Calculated properties

Pb2SnTiO6 (P4/mmm)
functional: PBE0
computed smallest direct gap: 3.773 eV

C (Fd-3m)
functional: DFT (PBE)
computed smallest direct gap: 5.627 eV
measured: smallest direct gap 7.06 eV (extrapolated to 0 K, by spectroscopic ellipsometry, on type IIa diamond, or 7.14 eV by another analysis of the spectra)

Sn3GeO8 (P2)
functional: DFT (PBEsol)
computed smallest direct gap: 1.243 eV

CaZrO3 (P4mm)
functional: GW (G0W0@PBE)
computed smallest direct gap: 5.352 eV

tetragonal BaTiO3 (P4mm)
functional: hybrid DFT (HSE06)
computed smallest direct gap: 3.805 eV
measured: smallest direct gap 3.05 eV (298 K, optical absorption)

beta-Zn2P2O7 (C2/m)
functional: HSE06@PBE
computed smallest direct gap: 6.113 eV

Hf2Zr3S7Se3 (P3m1)
functional: HSE06@PBE
computed smallest direct gap: 2.052 eV

BiGaSe2Te (R3m)
functional: vdW-DF-C09
remark: doubtful: the gap is so narrow that the bands may be crossed or inverted
computed smallest direct gap: 0.716 eV